Within G0W0@PBE, monoclinic germanium phosphide (after r2SCAN+rVV10 structural relaxation) is found to have a computed band gap of 1.1 eV. Experimentally, it has a band gap of 0.9 eV.
Within DFT-LDA, YAg2 (I4/mmm) is found to have a formation energy of -0.4 eV per atom. Measurements on it find a formation enthalpy of -79.8 kJ/mol (high-temperature direct synthesis calorimetry).
α-cadmium sulfate was studied in HSE06 hybrid DFT, where its computed band gap equals 5.2 eV.
Within optB88-vdW, InPS4 (I-4) is found to have an average volume per atom of 25 A^3/atom. When it is measured, the volume is 23.87 Å³/atom (diffraction).
Within GGA-PBEsol, Ba2ZnSi2O7 (C2/c) (remark: of the electrons alone, at long wavelengths) is found to have a refraction index of 1.80 and a birefringence magnitude of 0.0280.
Within vdW-DF2, potassium triniobate (Cmcm) (remark: without LO-TO splitting) is found to have a maximum zone-center phonon frequency (no LO-TO splitting) of 930 cm⁻¹.
BiSeI (Pnma) was studied in SCAN, where its average volume per atom equals 34 A^3/atom. Experiment gives BiSeI (Pnma) a volume of 32.34 Å³/atom (293 K, diffraction).
hP12-tungsten diboride was studied in vdW-DF3-opt2, where its formation energy equals -0.3 eV per atom.
Within LAK, aluminum arsenide is found to have an isotropic shear modulus of 47.8 GPa, an effective isotropic Young modulus Y of 118 GPa, a polycrystalline Poisson's ratio ν of 0.230, an elastic constant C11 of 117 GPa, an elastic constant C12 of 50.2 GPa and an elastic constant C13 of 50.2 GPa. As measured, it has a shear modulus of 44 GPa, a Young's modulus of 116 GPa, a Poisson's ratio of 0.3 (zincblende), a C11 of 119.3 GPa (zinc blende, 300 K) and a C12 of 57.2 GPa (zinc blende, 300 K).
Within r2SCAN meta-GGA, antiferroelectric orthorhombic lead hafnate is found to have an average volume per atom of 14 A^3/atom. As measured, it has a volume of 14.12 Å³/atom (diffraction).
B2 TiCo (Pm-3m) was studied in DFT-LDA, where its elastic constant C33 equals 237 GPa, its elastic constant C44 equals 59.2 GPa and its elastic constant C66 equals 59.2 GPa. As measured, TiCo (Pm-3m) has a C44 of 68 GPa (rectangular parallelepiped resonance).
RbOs2O6 (Fd-3m) was studied in r2SCAN meta-GGA, where its longitudinal sound speed equals 5.88 km s⁻¹, its transverse speed of sound equals 3.43 km s⁻¹ and its Debye temperature equals 466 K. Experiment gives it a Debye temperature of 186 K (β-pyrochlore).
Within PET-OMATPES (a learned potential that was trained on r2SCAN), at its own relaxed structure and not DFT's, delta-tantalum nitride is found to have an average volume per atom of 11 A^3/atom. In the lab, TaN (P6/mmm) shows a volume of 11.28 Å³/atom (diffraction).
dysprosium(III) sulfide (Pnma) (structure relaxed at the r²SCAN level) was studied in mTASK (remark: 4f levels left out), where its computed lowest direct bandgap equals 1.94 eV. In the lab, it shows a band gap of 1.77 eV (orthorhombic).
chalcopyrite ZnSnP2 (I-42d) was studied in HSE06 hybrid DFT (remark: the highest polar mode's), where its zone-center transverse-optic mode frequency ωTO equals 361 cm⁻¹.
galena (lead sulfide) (Fm-3m) was studied in PBE0, where its computed band gap equals 1.4 eV. Experimentally, it has a band gap of 0.41 eV (powder, diffuse reflectance).